PbI2 (Pnma) by HSE06 → computed band gap 3.01 eV; vs measured: PbI2 (P-3m1): band gap = 2.3 eV
FeCuC5N6O (I4mm), +0.8% biaxial strain in the (110) plane by HSE06 → computed band gap 3.91 eV
CaS2C2O6H6 (R-3), cell parameters taken from CaS2C2O6F6 by HSE06+D3(BJ) → computed band gap 6.10 eV
Cr2SnC (R3m) by HSE06 → computed band gap 0.00 eV
TaSe2 (Fmm2), biaxial ε∥ = -1%, (010) plane by HSE06+D3(BJ) → computed band gap 0.00 eV; vs measured: unstrained TaSe2 (P63/mmc): band gap = 0 eV (a metal, no gap)
RhSn2 (Cmce), biaxial ε∥ = -1%, (010) plane by TM → computed band gap 0.00 eV; vs measured: unstrained RhSn2 (C16, I4/mcm): band gap = 0 eV (a metal, no gap)
NbSn2PtTe7Se (Pm), uniaxial strain ∥ [001]: -2.25%, transverse dimensions constant by HSE06 → computed band gap 0.00 eV
MgCu2F12 (P-4m2), P = 2 GPa by PBE0 → computed band gap 2.26 eV
Na2Se5 (C2/m) by HSE06 → computed band gap 1.11 eV
rhombohedral BiAlO3 (R3c), +2% biaxial strain in the (10-10) plane, other dimensions held by vdW-DF2 → computed band gap 2.99 eV
VAu3 (Pm-3m), cell parameters taken from VRh3 by HSE06 → computed band gap 0.00 eV
Mo4Ru6CoNi (Cm), +1.5% uniaxial strain along [001], other dimensions held by HSE06 → computed band gap 0.00 eV
SnZnSSe (P3m1), +3% biaxial strain in the (0001) plane by DD-RSH-CAM → computed band gap 1.30 eV
Na3Ba3Sb2Bi (P-62m), +1.2% shear strain between [11-20] and [0001] by DD-r2SCANH → computed band gap 1.50 eV
Au5Ag4Bi (P3m1) by HISS → computed band gap 0.00 eV
Pb6CdTe7 (I4/mmm) by evGW0@r2SCAN → computed band gap 0.96 eV